Be4CsP3 [P4/mmm] by r²SCAN -> theoretical energy gap 1.19 eV
Y2CBr2 [P3m1] by HSE -> theoretical energy gap 1.43 eV
GeS [R3m], start: r²SCAN by GW (G₀W₀@r2SCAN) -> theoretical energy gap 0.62 eV [experiment: GeS (phase not stated): band gap = 1.65 eV (direct)]
KH [Fm-3m] by HSE -> theoretical energy gap 4.50 eV
RbTaSe3 [P63mc] by HSEsol -> theoretical energy gap 0.31 eV
PdAgKF6 [I-4] by HSE -> theoretical energy gap 1.87 eV
Fe2Mo3O8 [P63mc] by r2SCAN+U -> theoretical energy gap 1.56 eV [experiment: band gap = 1.0 eV (polar hexagonal A2Mo3O8 (kamiokite type), single crystal, optical transmittance)]
vanadia [Fdd2] by HSE -> theoretical energy gap 4.34 eV [experiment: V2O5 (Pmmn): band gap = 2.24 eV (single crystal)]
copper aluminum sulfide [Cmmm] by HSE -> theoretical energy gap 2.78 eV [experiment: CuAlS2 (chalcopyrite, I-42d): band gap = 3.5 eV]
Si9Sb [R3m] by HSE -> theoretical energy gap 0.93 eV
BiBaCs [Pnma] by HSE -> theoretical energy gap 1.35 eV
Ta2RuB2 [I4/mmm] by r²SCAN -> theoretical energy gap 0.00 eV